[DFT-HSE06] rhombohedral GaO₆SbSr₂ (R3̄, No. 148): computed band gap E_g = 3.25 eV [expt.: GaO6SbSr2 (B-site ordered tetragonal double perovskite, I4/m): band gap 3.83 eV (powder, 300 K, diffuse reflectance)]
[DFT-r2SCAN] Zr3Al2O (P4132) (remark: the crystal is unstable): −ΔE_rxn with H2O(s) = 3.97 eV per molecule
[a photodiode's simulation (drift-diffusion, with HSE06's gap and AMSET on r2SCAN's bands)] orthorhombic CdMg₂Se₃ (Cmc2₁, No. 36), wavelength: 470, thickness: 500, diameter: 20, bias: 1.2, gap: HSE06, bands: semilocal: quantum efficiency under 470 nm illumination = 0.00 %, bandwidth × quantum efficiency = 0.00 GHz
[r2SCAN, for the best-conducting or the mean polarisation] orthorhombic Mo₅Nb (Cmmm, No. 65) (remark: above a zero of ε1 at 2.09 eV that is too damped to count): lowest plasmon energy for the electric field along the most conductive direction or averaged over directions = 11.15 eV